Computed values

Ga4BP5 (R3m); MS1; electron effective mass m*: 0.27 mₑ
LaEr2Tl (P4/mmm); MACE-MPA-0 (machine-learned potential); wavenumber of the lowest-lying optical phonon at the Brillouin zone centre (negative if imaginary): 57.87 1/cm
BaSiF6 (R-3m), +1% uniaxial deformation along [0001]; LDA; mean atomic volume: 12.2 A^3/atom [lab value: unstrained BaSiF6 (R-3m): volume = 13.08 Å³/atom (diffraction)]
Hf2BSe MAX phase, lattice parameters set to Hf2CSe values; r2SCAN; phonon-limited basal-plane resistivity at 300 K: 17.54 μΩ cm; c-axis electron-phonon resistivity at 300 K: 63.19 μΩ cm; electron-phonon coupling strength λ: 0.354; electron MFP at 300 K: 6.787 nm
Sc2AlGaN4 (C2/m), +2.4% biaxial strain in the (001) plane; PET-OMAD-S (machine-learned potential); elastic strain energy: 11.92 meV/atom; avg. in-plane stress (+ = tension): 7.535 GPa
BaSi6N8O (Imm2), at a pressure of 9 GPa; PBEsol; static relative permittivity: 12.9
In2Ga4PAs5 (Pmm2), -3.6% uniaxial deformation along [001]; HSE06; wavenumber of the lowest-lying optical phonon at the Brillouin zone centre (negative if imaginary): 53.79 1/cm
GdOs2Si2 (I4/mmm); MACE-MPA-0 (machine-learned potential); highest phonon frequency at q = 0 for the cell used in the calculation: 378.1 1/cm
LaLuCo2Si2 (Imma), -2.4% uniaxial deformation along [100]; PET-OMat-S (machine-learned potential); elastic strain energy: 1.076 meV/atom; longitudinal stress in uniaxial tension (+) or compression (−): -2.589 GPa
Sr2ScRuO6 (Fm-3m), lattice parameters set to Ba2ScRuO6 values; rSCAN; computed band gap: 0.64 eV
TaNb2HfN4 (Pmm2); PBEsol; ΘD (elastic): 634.6 K
TiCuAl6 (Fm-3m); PBEsol; incompressibility: 107 GPa
Sr2ZrTiO6 (C2/m), (001) plane strained biaxially by -0.8%; r2SCAN; elastic strain energy: 1.622 meV/atom; avg. in-plane stress (+ = tension): -2.540 GPa
V4Co4SiGe3 (P-43m), at a pressure of 8 GPa; HSE06; computed smallest valence-to-conduction band gap at the same k-point: 1.982 eV
KCaP (P-62m); PBEsol; formation energy from the elements: -0.49 eV per atom
Ga2SeTe2 (Imm2), (001) plane strained biaxially by +2%; PBEsol; elastic strain energy: 4.479 meV/atom; avg. in-plane stress (+ = tension): 1.192 GPa
Zn2HfSnO6 (R3); PBEsol; GH: 43.99 GPa; modulus of elasticity (Hill average): 121.3 GPa; highest phonon frequency at q = 0 for the cell used in the calculation: 643.9 1/cm; formation energy referenced to the R-3 phases of ZnSnO3 and ZnHfO3: 22.01 meV/atom; ν_VRH: 0.378; polycrystalline longitudinal sound velocity: 5.434 km s⁻¹
Be2STe (I-42d); PBEsol; formation energy from the elements: -0.67 eV per atom
NbRh2Hg (I4/mmm), (001)-plane biaxial strain: +2%, cell clamped out of plane; r2SCAN; mean NN distance: 2.812 Å; distance from niobium to the closest atom in its first coordination shell: 2.812 Å; longest Nb bond length in the first coordination shell: 2.990 Å
K2PdSe2 (Immm), lattice parameters set to K2PdS2 values; HSE06@PBE; computed smallest valence-to-conduction band gap at the same k-point: 2.496 eV
BaMgAu2Al2 (P-3m1); r2SCAN+D3(BJ); DOS near EF (about ±0.2 eV): 0.393 states/eV per atom
CaPbO2S (P4mm); r2SCAN; DOS near EF (about ±0.2 eV): 0.159 states/eV per atom
TaNb3Pd4 (I4/mmm); SevenNet-0 (machine-learned potential); formation energy from the elements: -0.25 eV per atom
Li2TeO3 (P321); HSE06; computed band gap: 3.93 eV